Computed values

compound  space group  case  expt.  method  remark  WF [eV]
TiSSe  P3m1  sheet, 4 layers  -  LDA  doubtful  5.78
pyrite-type palladium diselenide (001) surface  -  film thickness 12.5 Å  PdSe2 (puckered pentagonal layered, Pbca): work function = 4.88 eV (film, 20 layers, Kelvin probe force microscopy)  GGA-PBEsol  -  4.89
W3Mo  R-3m  (0001) surface, 5.5 Å film  -  GGA-PBE  -  4.13
trigonal Pt3Se8V  P-3m1  free-standing 2D crystal, number of layers: 2  -  LDA  -  5.51